Y2C electride (R-3m), +1.6% biaxial strain in the (0001) plane; DFT-PBEsol; average volume per atom: 22.9 Å³/atom; vs experiment: unstrained Y2C (R-3m): volume = 22.71 Å³/atom (diffraction)
BaPtSn$_{3}$ intermetallic (I4mm); DFT-HSE06; average volume per atom: 26.9 Å³/atom